compound; symmetry; case; measured; functional; remark; result
ZrVN; P4/nmm, tetragonal; -; -; DFT-PBEsol; -; electrical resistivity at 300 K 14 micro-ohm cm
InTe-II; -; P = 1.5 GPa; InTe (Fm-3m) at ambient pressure: volume 29.22 Å³/atom (diffraction); DFT-PBEsol; -; atomic volume 28 Å3/atom
CaRh2Ge2; I4/mmm, tetragonal; -; -; DFT-PBEsol; -; "near-Fermi-level density of states (DOS, window half-width ≈ 0.2 eV) 0.319 states/eV per atom; Hill shear modulus 62.32 GPa; VRH Young's modulus 158.8 GPa; second-order elastic constant C11 200.7 GPa; second-order elastic constant C12 89.60 GPa; second-order elastic constant C13 74.47 GPa"
CaCN2; R-3m, rhombohedral; P = 5 GPa; -; DFT-PBEsol; -; softest optical mode frequency at q = 0 (negative if unstable) 271.9 cm-1
face-centered tetragonal In; -; under uniaxial strain of +1% in the [100] direction; -; DFT-r2SCAN; -; "near-Fermi-level density of states (DOS, window half-width ≈ 0.2 eV) 0.424 states/eV per atom; mean carrier speed at the Fermi energy 15.71 10⁵ m/s; axial stress under uniaxial loading (tensile positive) -0.079 GPa"
CaSn; Cmcm, orthorhombic; -; -; DFT-PBEsol; -; atomic volume 29 Å3/atom
fcc Ir; -; applied [001]–[110] shear of +5.4%; Ir (Fm-3m): product of resistivity and mean free path 3.8 10⁻¹⁶ Ω m² (film, 295 K, by Fuchs' model, Fuchs-Sondheimer fit of resistivity against thickness); DFT-r2SCAN; -; "near-Fermi-level density of states (DOS, window half-width ≈ 0.2 eV) 0.891 states/eV per atom; mean carrier speed at the Fermi energy 7.986 10⁵ m/s; Drude plasma energy ħω_p averaged over directions 10.81 eV; bulk resistivity × MFP, directional mean 3.700 10⁻¹⁶ Ω m²; E_strained − E_unstrained 36.57 meV/atom; σ_shear 15.31 GPa"
half-Heusler TiPtGe; F-43m, cubic; P = 12 GPa; -; PET-OMAD-S (machine-learned potential); -; "Hill shear modulus 64.06 GPa; VRH Young's modulus 174.9 GPa; second-order elastic constant C11 271.3 GPa; second-order elastic constant C12 188.4 GPa; second-order elastic constant C44 85.72 GPa; Hill-averaged Poisson ratio 0.365"
ScGaN2; R-3m, rhombohedral; -0.5% biaxial strain parallel to (0001); -; DFT-PBEsol; -; out-of-plane strain ε⊥ for the (0001) orientation 0.241 %
MgTe; F-43m, cubic; -; -; DFT-PBE; -; electron effective mass m* 0.17 m_0
K5Na3S4; P-43m, cubic; -; -; r²SCAN+D4; -; electron effective mass m* 0.35 m_0
B2 RuTi; Pm-3m, cubic; -; -; DFT-PBEsol; -; electrical resistivity at 300 K 5 micro-ohm cm
ScNi2Ga; Fm-3m; -; -; DFT-PBEsol; -; calculated bandgap energy 0.0 eV
AgBiS2; R-3m, rhombohedral; -; -; PET-OMAD-S (machine-learned potential); without LO-TO splitting; maximum zone-center phonon frequency (no LO-TO splitting) 252 cm-1
Zr3NbN4; Pm-3m, cubic; -; -; PET-OMat-S (machine-learned potential); -; enthalpy of formation -1.6 eV per atom
ilmenite-type CdGeO3; -; -; -; PET-OMat-S (machine-learned potential); -; "average κL at room temperature 6.072 W/m·K; lattice contribution to the thermal conductivity normal to the c axis at room temperature 6.489 W/m·K; κph ∥ c at room temperature 5.237 W/m·K; κl,avg (300 K, no isotope scattering) 6.163 W/m·K"
WC-type MoP; -; -; -; AM05; -; "near-Fermi-level density of states (DOS, window half-width ≈ 0.2 eV) 0.379 states/eV per atom; mean carrier speed at the Fermi energy 6.372 10⁵ m/s; Drude plasma energy ħω_p averaged over directions 5.621 eV; in-plane Drude plasma frequency 5.319 eV; ħω_p,c 6.181 eV; bulk resistivity × MFP, directional mean 10.85 10⁻¹⁶ Ω m²"
zinc-blende SiGe; F-43m; -1% biaxial strain in the (001) plane; -; CHGNet 0.3.0 (machine-learned potential); -; "E_strained − E_unstrained 0.419 meV/atom; average in-plane stress (tensile positive) -0.419 GPa"
NaZnSb; P4/nmm, tetragonal; P = 2 GPa; NaZnSb (P4/nmm) at ambient pressure: volume 24.61 Å³/atom (diffraction); DFT-PBEsol; -; atomic volume 23 Å3/atom
Ti2CuAl; I4/mmm; -; -; DFT (LDA); doubtful: it includes the strain energy of another functional's geometry; enthalpy of formation -0.3 eV per atom
TiNbCu2; Pmmm; -; -; vdW-DF2; -; enthalpy of formation 0.0 eV per atom
BaCO3; R3m, rhombohedral; under uniaxial strain of +3% in the [0001] direction; -; DFT-r2SCAN; doubtful; lattice parameter c 9.234 angstrom
Nb2Mo; P-3m1; -; -; PET-MAD-S 1.6 (machine-learned potential); -; enthalpy of formation 0.0 eV per atom
TiRu2Cu; P4/mmm; -; -; PET-OMat-S (machine-learned potential); without LO-TO splitting; maximum zone-center phonon frequency (no LO-TO splitting) 265 cm-1
rutile GeO2; -; +1.5% biaxial strain parallel to (100); unstrained GeO2 (rutile, P42/mnm): bulk modulus 265 GPa; DFT-PBEsol; -; K0 215 GPa
2H-SnS2; P-3m1; -; -; r²SCAN+D3(BJ); -; electron effective mass m* 0.43 m_0
rocksalt CsCl; Fm-3m, cubic; -; -; PW91; doubtful: it includes the strain energy of another functional's geometry; total energy with respect to the CsCl structure type -53.56 meV/atom
TiWMoNi; F-43m; -; -; DFT-PBE; -; "near-Fermi-level density of states (DOS, window half-width ≈ 0.2 eV) 1.279 states/eV per atom; mean carrier speed at the Fermi energy 2.681 10⁵ m/s"
AgAl6; R-3, rhombohedral; -; -; PET-MAD-S 1.6 (machine-learned potential); -; enthalpy of formation 0.0 eV per atom
HfWMoC3; P3m1, trigonal; -; -; revPBE; -; near-Fermi-level density of states (DOS, window half-width ≈ 0.2 eV) 0.473 states/eV per atom
IrPd; P4/mmm, tetragonal; -; -; PW91; doubtful: it includes the strain energy of another functional's geometry; mixing enthalpy (reference states: Pd and Ir, both in space group Fm-3m) 179.0 meV/atom
fluorite-type SrF2; -; -; -; PBEsol+D3; -; calculated bandgap energy 6.9 eV